Calculated properties

[DFT (r2SCAN)] GeO2 in Cc: static relative permittivity = 5.0; vs expt.: GeO2 (P42/mnm): static permittivity 14.5 (single crystal, in the basal plane, infrared reflectance)
[mBEEF] SrSnHgO2Cl2 in Cm: E_f = -1.71 eV per atom
[PET-OMat-S (machine-learned potential)] trigonal BaSc3Al8 in P3m1, trigonal: E_f = -0.33 eV per atom
[DFT (PBEsol)] monoclinic Rb2AuCuSe2 in C2/m, monoclinic: atomic volume = 33.5 Å³ per atom
[hybrid DFT (HSE06)] tetragonal Ba2SrRuO6 in I4/m, tetragonal, -0.5% isotropic strain within the (001) plane (remark: not the ground state; doubtful): computed band gap E_g = 0.70 eV
[BEEF-vdW] monoclinic CdZn3Se2Te2 in Pm, monoclinic: E_f = -0.56 eV per atom
[PET-MAD-S 1.6 (machine-learned potential)] HfSiO4 in I41/amd: atomic volume = 10.8 Å³ per atom; vs expt.: volume 10.73 Å³/atom (diffraction)
[PBEsol+U] hexagonal GdIr in P6_3/mmc, hexagonal: atomic volume = 22.8 Å³ per atom
[rVV10] orthorhombic Pd4Ni in Immm, orthorhombic, same cell size and shape as Rh4Ni: average DOS within approximately ±0.2 eV of the Fermi level = 1.562 states/eV per atom, spin polarization ratio near the Fermi energy = -51.20 %, highest spin moment of any atom = 0.871 μB
[hybrid DFT (HSE06)] rhombohedral Pb3MgS4 in R-3m, rhombohedral: atomic volume = 24.3 Å³ per atom
[optPBE-vdW] orthorhombic RhPdZnGa in Cmm2, orthorhombic: atomic volume = 14.4 Å³ per atom
[DFT (r2SCAN)] tetragonal HgGaS2 in I4/mcm, tetragonal, same cell size and shape as InGaS2: mean nearest-neighbour (NN) spacing = 2.456 angstrom, average nearest-neighbor distance at the 6-coordinate Hg site = 2.970 angstrom
[DFT (LDA)] cubic rubidium fluosilicate: atomic volume = 14.9 Å³ per atom
[DFT (r2SCAN)] GaAl5Sb3As3 in P3m1: density ρ = 4.216 g/cm3, mean nearest-neighbour (NN) spacing = 2.522 angstrom, lattice parameter a = 4.178 angstrom, lattice constant c = 20.70 angstrom, average nearest-neighbor distance at the 4-coordinate Sb site = 2.625 angstrom
[HSE03] tetragonal SrLa2Cu in P4mm, tetragonal: computed band gap E_g = 0.00 eV
[r²SCAN+SOC] orthorhombic Cs2GeP2 in Ibam, orthorhombic: m_h* (harmonic average over directions) = 0.961 m0